Simulation summary

Ni4Au3 (I4/mmm), spins ferromagnetic; r²SCAN-L; net magnetization 0.3 Bohr magnetons per atom
tetragonal Rh2CoGe (No. 139); AM05; net magnetization 0.5 Bohr magnetons per atom
orthorhombic MnFe5Pd2 (No. 47), +1% equibiaxial strain in (001); PBEsol; mean atomic volume 13 A^3/atom
C2H2N2O (Pnma), at 2 GPa; evGW0@r²SCAN; calculated band gap 7.4 eV
cubic Ba2CrNbO6 (No. 225), +0.8% [111] uniaxial strain; PBEsol+DMFT (remark: not the ground state); max. long-lived d moment (PM state) 2.885 μB; maximum instantaneous local moment of a d shell 3.045 μB
tetragonal CaCoNiGa2 (No. 131); MACE-MPA-0 (machine-learned potential); mean atomic volume 17 A^3/atom
rhombohedral CuAl4MnSe8 (No. 160); PET-OMat-S (machine-learned potential); minimum optical phonon frequency ω_min at the Γ point (imaginary modes negative) 74.95 cm-1
monoclinic Ca3Hg2As4 (No. 12); r2SCAN; mean Hg-site bond distance (CN = 4) 2.760 Å
cubic MgCoAl4O8 (No. 216); revTPSS (remark: doubtful: it includes the strain energy of another functional's geometry); formation energy -2.7 eV per atom
SnPb2S3 (P-3m1); r2SCAN; ρ_calc 6.707 g/cm³; mean nearest-neighbour distance 2.950 Å; length of lattice vector a 4.188 Å; cell parameter along the c axis 10.26 Å; mean S-site bond distance (CN = 6) 2.962 Å
Ir3CuAl4 (Pmmm); vdW-DF-cx; density of states within about 0.2 eV of the Fermi energy 0.377 states/eV per atom
Sc2ZrNiCu2Ga3 (Ima2); SevenNet-0 (machine-learned potential); G_H 18.30 GPa; polycrystalline Young's modulus (Hill) 51.92 GPa; maximum zone-centre phonon frequency ω_max of the modelled cell 205.9 cm-1; relative energy vs. Amm2 ordering 0.178 meV atom⁻¹; Poisson's ratio (Voigt–Reuss–Hill average) 0.418; longitudinal sound velocity v_l (polycrystalline) 4.474 km/s
CaAgAs (P-6m2); LDA; mean atomic volume 21 A^3/atom [experiment: CaAgAs (P-62m): volume = 21.32 Å³/atom (diffraction)]
trigonal Ca2PbCl6 (No. 162), +0.75% equibiaxial strain in (0001); rev-vdW-DF2; calculated smallest valence-to-conduction band gap at the same k-point 3.913 eV
trigonal BaCaAu2As2 (No. 164); PET-OMat-S (machine-learned potential); G_H 28.81 GPa; polycrystalline Young's modulus (Hill) 74.00 GPa; second-order elastic constant C11 126.7 GPa; second-order elastic constant C12 52.53 GPa; second-order elastic constant C13 30.55 GPa; second-order elastic constant C33 67.84 GPa
FeCo4Sn (C2/m); PBEsol; mean Sn-site bond distance (CN = 14) 2.744 Å
tetragonal Ti5Pt4Au (No. 123); HSE06; mean atomic volume 15 A^3/atom
monoclinic Cu2MnSiSSe3 (No. 8); r2SCAN; hole conductivity effective mass (directional harmonic mean) 0.407 m₀; G_H 25.95 GPa; polycrystalline Young's modulus (Hill) 69.44 GPa; highest spin moment of any atom 4.359 μB; Poisson's ratio (Voigt–Reuss–Hill average) 0.338; longitudinal sound velocity v_l (polycrystalline) 4.707 km/s
monoclinic Na2CN2 (No. 12), -1% equibiaxial strain in (001); HSE06; mean atomic volume 13 A^3/atom
scheelite-type SrMoO4 (No. 88), pressurized to 12 GPa; DSH; calculated smallest valence-to-conduction band gap at the same k-point 6.714 eV
orthorhombic CsAgZnSe2 (No. 67); PBEsol; minimum optical phonon frequency ω_min at the Γ point (imaginary modes negative) 23.25 cm-1
high quartz (SiO2); GW (G0W0@HSE06); calculated smallest valence-to-conduction band gap at the same k-point 9.461 eV [experiment: SiO2 (P42/mnm): optical gap = 8.75 eV (single crystal, 290 K, optical absorption threshold)]
tetragonal Cu4InSn2Sb (No. 139); PBEsol; density of states within about 0.2 eV of the Fermi energy 0.442 states/eV per atom
orthorhombic RuCuAl (No. 74), +1% [001] uniaxial strain; r2SCAN; length of lattice vector a 4.629 Å; lattice parameter b 5.006 Å; cell parameter along the c axis 6.714 Å; ρ_calc 8.178 g/cm³; mean nearest-neighbour distance 2.488 Å; minimum first-shell distance around Ru 2.758 Å
Ba2CuPd3Zn4 (C222), +1% uniaxial strain along [100]; PBEsol; mean atomic volume 20 A^3/atom
orthorhombic Mn5PtCo6 (No. 65); mBEEF (remark: doubtful: the average over energy may be far from the value at the Fermi level itself, and can even change the other way); density of states within about 0.4 eV of the Fermi energy 0.743 states/eV per atom
tetragonal Mn4FePtNi4 (No. 99); PBEsol; bulk modulus B_0 173 GPa
orthorhombic ZrIrSi (No. 62); HSE06; density of states within about 0.4 eV of the Fermi energy 0.420 states/eV per atom
tetragonal K3NiO2 (No. 136); HSE06; highest spin moment of any atom 0.940 μB
rhombohedral Ti6CSb (No. 148); optB88-vdW (remark: doubtful: it includes the strain energy of another functional's geometry); formation energy -0.4 eV per atom
beta-As2Te3 (R-3m); vdW-DF-C09; mean atomic volume 28 A^3/atom [experiment: As2Te3 (C2/m): volume = 28.35 Å³/atom (300 K, diffraction)]
In2Ga3As5 (Imm2); r2SCAN; mean atomic volume 25 A^3/atom